DFT results

Within MACE-MPA-0 (machine-learned potential), alpha-GeTe (R3m) (-2.4% equibiaxial strain in (0001)) (remark: without LO-TO splitting) is found to have a highest phonon wavenumber at q = 0 (without LO–TO splitting) of 155 1/cm. In experiments on unstrained GeTe (rhombohedral, R3m), the highest zone-centre phonon is 140 cm⁻¹ (A1 mode, Raman).
Within GW (G0W0 from PBE), half-Heusler BiCoZr is found to have a calculated energy gap of 1.19 eV.
Within MACE-MPA-0 (machine-learned potential), SbTaN$_2$O (Fmmm) is found to have a formation energy of -0.81 eV atom⁻¹.
LaAlO$_3$ (lanthanum aluminum oxide) (P3m1) was studied in DFT (LDA) (remark: doubtful: it includes the strain energy of another functional's geometry), where its formation energy equals -3.05 eV atom⁻¹. In experiments on La2Al2O6 (R-3c), the formation enthalpy is -3588 kJ/mol, or -3.7185 eV/atom (298 K).
PdCo$_2$Si$_3$ (palladium cobalt silicide) (P4mm) was studied in DFT (LDA) (remark: doubtful), where its D(E) averaged from about 0.4 eV below to about 0.4 eV above E$_F$ equals 0.626 states/eV per atom and its spin polarisation in the vicinity of the Fermi level equals -3.14 %.
Within PBE+D3, AlCl3 (C2/m) is found to have a V/N of 23.0 A^3/atom. In experiments on AlCl3 (C2/m), the volume is 22.09 Å³/atom (diffraction).
Within PBE+D3(BJ), Sn$_3$S$_5$Se (P3m1) is found to have a hole effective mass m$_h$* harmonically averaged over directions of 0.554 m_e, an isotropic shear modulus μ (Hill approximation) of 22.37 GPa, a VRH-averaged elastic modulus E of 55.35 GPa, a single-crystal elastic constant C11 of 121.4 GPa and a single-crystal elastic constant C12 of 32.09 GPa.
intermetallic Pt$_2$RhCu$_9$ (P4/mmm) was studied in DFT-PBEsol, where its V/N equals 12.3 A^3/atom.
CuAlTi2O6 (P4/mmm) was studied in SevenNet-0 (machine-learned potential) (remark: without LO-TO splitting), where its highest phonon wavenumber at q = 0 (without LO–TO splitting) equals 839 1/cm.
Within DFT (LDA), SnF$_2$ (tin fluoride) (P4$_2$/mnm) is found to have a V/N of 17.8 A^3/atom. When SnF2 (P212121) is measured, the volume is 18.11 Å³/atom (diffraction).
hexagonal LaCl3 (P63/m) (+2.4% biaxial strain in the (0001) plane) was studied in DFT-PBE, where its total energy per atom referenced to zero strain equals 2.733 meV per atom and its mean in-plane normal stress in the tension-positive convention equals 0.732 GPa.
Within DFT-PBE, NbVS$_5$ (niobium vanadium sulfide) (Pmn2$_1$) is found to have a formation energy of -0.61 eV atom⁻¹.
ZnV2O6 (C2) (+0.75% biaxial strain in the (001) plane) was studied in DFT-r2SCAN, where its hole effective mass m$_h$* harmonically averaged over directions equals 2.424 m_e.
Within SevenNet-l3i5 (machine-learned potential), intermetallic RuCo (Pm$\bar{3}$m) (remark: without LO-TO splitting) is found to have a highest phonon wavenumber at q = 0 (without LO–TO splitting) of 175 1/cm.
YSc$_2$GaN$_4$ (yttrium scandium gallium nitride) (R$\bar{3}$m) (cell parameters taken from YSc$_2$InN$_4$) was studied in DFT-PBEsol, where its B$_0$ equals 147 GPa.
Within HSE06@PBE, Mo$_4$SSe$_7$ (Pm) ([100] axis strained uniaxially by -1.2%) is found to have a calculated direct gap E$_g$,dir of 1.453 eV.
Within PET-OMAD-S (machine-learned potential), WMo3S8 (P-6m2) (remark: doubtful: it includes the strain energy of another functional's geometry) is found to have a formation energy of -0.96 eV atom⁻¹.
Within r²SCAN+rVV10, GeBi$_2$Te$_4$ (R3m) is found to have a V/N of 32.7 A^3/atom. In the lab, GeBi2Te4 (R-3m) shows a volume of 29.61 Å³/atom (diffraction).
W$_5$TaCN$_5$ (P3m1) was studied in DFT-r2SCAN, where its V/N equals 10.7 A^3/atom.
Within DFT (LDA), LiGaSe$_2$ (lithium gallium selenide) (Pna2$_1$) is found to have a V/N of 22.5 A^3/atom. In experiments on it, the volume is 22.98 Å³/atom (diffraction).
Within GW (G0W0 from LDA), SrTiO$_3$ (strontium titanium oxide) (Amm2) is found to have a calculated direct gap E$_g$,dir of 4.185 eV. When SrTiO3 (Pm-3m) is measured, the smallest direct gap is 3.85 eV (spectroscopic ellipsometry at room temperature).
Pb2AlBiO6 (Fm-3m) was studied in DFT-r2SCAN, where its V/N equals 12.8 A^3/atom.
YAP (AlYO$_3$) (+2% axial strain along [001] at fixed cross-section) was studied in DFT-PBEsol, where its hole effective mass m$_h$* harmonically averaged over directions equals 0.980 m_e, its total energy per atom referenced to zero strain equals 4.283 meV per atom and its stress along the uniaxial loading direction (positive for tension) equals 7.138 GPa.
Zn$_4$P$_2$S (P4/mmm) was studied in MACE-MPA-0 (machine-learned potential), where its lowest optical phonon frequency at Γ (imaginary shown as negative) equals 20.50 1/cm.
Na$_6$LiAgS$_4$ (sodium lithium silver sulfide) (C2/m) (+2% equibiaxial strain in (010)) was studied in DFT-PBEsol, where its calculated direct gap E$_g$,dir equals 2.435 eV.
4H-SiC (P6$_3$mc) (ε$_{biax}$ = -3.6% in the (0001) plane, all other strains zero) was studied in DFT-PBEsol, where its average nearest-neighbor distance ⟨d$_{NN}$⟩ equals 1.834 Å, its minimum distance from Si to its nearest neighbors equals 1.833 Å and its longest Si–neighbour distance in the first coordination sphere equals 1.870 Å.
Nb$_2$WVO$_8$ (niobium tungsten vanadium oxide) (Pmmm) was studied in DFT-PBEsol, where its V/N equals 11.1 A^3/atom.
Within CHGNet 0.3.0 (machine-learned potential), Zr$_2$HfSiO$_8$ (Pmm2) is found to have a lowest optical phonon frequency at Γ (imaginary shown as negative) of -233.3 1/cm.
Within MACE-MPA-0 (machine-learned potential), ZnTiCo$_6$C$_2$ (zinc titanium cobalt carbide) (P4/mmm) is found to have a single-crystal elastic constant C44 of 66.91 GPa.
Within DFT-PBEsol, CsO$_3$Cl (R3m) (cell parameters taken from RbO$_3$Cl) is found to have an isotropic shear modulus μ (Hill approximation) of 11.61 GPa, a VRH-averaged elastic modulus E of 30.43 GPa, a single-crystal elastic constant C11 of 60.83 GPa, a single-crystal elastic constant C12 of 30.10 GPa and a single-crystal elastic constant C13 of 19.74 GPa.
Within DFT-PBEsol, intermetallic TiAl (P$\bar{6}$m2) (under an applied pressure of 12 GPa) is found to have a D(E) averaged from about 0.2 eV below to about 0.2 eV above E$_F$ of 1.130 states/eV per atom and an average Fermi velocity of 3.165 10⁵ m/s.
Within optB88-vdW, Al$_6$GaAs$_6$Sb (R3m) is found to have a V/N of 24.6 A^3/atom.